Computed values

formula; symmetry; case; functional; remark; result; observed
ordered Zr0.5Ti0.5Si2; C2/m, #12; (110)-oriented surface, 3.5 Å film; DFT-PBEsol; -; work function 3.2 eV; -
Ga2AlAs2Sb; P3m1, #156; (11-20)-oriented surface, 10.4 Å film; DFT-PBEsol; doubtful: it includes the strain energy of another functional's geometry; surface energy 0.6 J/m²; -
LaTiTaO6; P312; -; optB86b-vdW; -; calculated smallest direct gap 3.500 eV; -
CaMg2N2; P-3m1, #164; -; DFT-PBE; -; "lattice constant a 3.555 Å; lattice constant c 6.117 Å; density 2.894 g/cm³; mean distance to the nearest neighbour 2.228 Å; mean distance from N to its 4 nearest neighbours 2.172 Å"; a = 3.54, c = 6.091 Å
TaNbW2C4; P3m1; neutral C vacancy (next to 3 Nb and 3 W), 32-atom cell; DFT-PBEsol; -; density of states within about 0.4 eV of the Fermi level 0.347 states/eV per atom; -
willemite-II Si3N4; I-43d; neutral N interstitial, 28-atom cell; DFT-PBEsol; -; largest shift of a host atom 0.912 Å; -
wolframite-type ScNbO4; -; -; DFT-PBE; -; highest zone-centre vibration of the computed cell 788.9 cm⁻¹; -
PtNi2; I4/mmm, #139; (100)-oriented surface, 6.6 Å film; DFT (LDA); doubtful: the cell's symmetry or starting geometry may have kept it from a lower structure; surface energy 2.7 J/m²; -